Computed values

When GeTiO4 (C2) is calculated with HSE06, the calculated electronic band gap is 5.83 eV.
When cubic CaIn (No. 221) is calculated with LDA, the atomic volume is 26.0 Å³/atom.
When orthorhombic Cs4Ca4AsPSb2 (No. 39) is calculated with PBEsol, the m_h* (harmonic average over directions) is 2.581 m_e and the relative energy E_rel (reference: I4mm ordering) is -3.640 meV/atom.
We ran M06 on tetragonal BaLi2HfSe4 (No. 121) and found that its calculated direct band gap is 4.131 eV.
We ran SevenNet-0 (machine-learned potential) on Ca8Te3SeCl8 (C2/m) and found that its formation energy from the elements is -1.99 eV per atom.
We ran r²SCAN+rVV10 on tetragonal Cr2N (No. 136) and found that its atomic volume is 9.6 Å³/atom. Measurements on Cr2N (P-31m) find a volume of 9.97 Å³/atom (diffraction).
When tetragonal CaAg6Ge2 (No. 123) (-2% biaxial strain in the (001) plane) is calculated with PBEsol, the N(E) within ~0.2 eV of E_F is 0.312 states/eV per atom and the direction-averaged in-plane stress σ_ip (positive for tension) is -1.336 GPa.
We ran HSE03 on cubic NaSrHgBi (No. 216) (-3% biaxial strain in the (001) plane) and found that its calculated electronic band gap is 0.44 eV.
When a 2D sheet of Sb2SeS2 (+3% biaxial strain in its plane) is calculated with PBEsol, the ionization potential (IP) is 5.28 eV.
When rhombohedral Sc4InAl2N7 (No. 166) is calculated with PBEsol, the CBM effective mass is 0.41 m_e.
When Mn4Si7 (P-4c2) (-1.6% uniaxial strain along [001]) is calculated with AM05 (remark: doubtful), the CBM effective mass is 4.89 m_e.
When rhombohedral Sc2Se2Te (No. 160) is calculated with optPBE-vdW (remark: without LO-TO splitting), the top zone-centre optical mode is 268 cm⁻¹.
We ran r²SCAN on hexagonal TiPt6Ge6 (No. 191) and found that its atomic volume is 16.7 Å³/atom.
We ran PBEsol on tetragonal CuAl2PSe2 (No. 119) and found that its formation energy from the elements is -0.59 eV per atom.
When trigonal Pb5ZnSTe5 (No. 156) is calculated with r²SCAN-L, the calculated electronic band gap is 0.72 eV.
We ran PBEsol on CuIn2SbSe2 (I-4m2) and found that its lowest zone-center optical phonon frequency (negative if imaginary) is 32.69 cm⁻¹.